formula & space group & case & method & result & expt. \\
\hline
In3B5N8 & Pmm2 & - & PBE0@PBE & calculated E_gap 2.23 eV & - \\
CuNi & P6̄m2 & - & PBEsol & atomic volume 10.8 Å3/atom & - \\
LuFe₆Ge₃Si₃ & P6̄m2 & +2.4% [0001] uniaxial strain & MS2 & net magnetic moment μ 0.65 μB/atom & - \\
cubic barium tin oxide & - & +3% (111) biaxial strain & rigid-ion Morse (force field) & atomic volume 14.6 Å3/atom & unstrained BaSnO3 (Pm-3m): volume 13.87 Å³/atom (diffraction) \\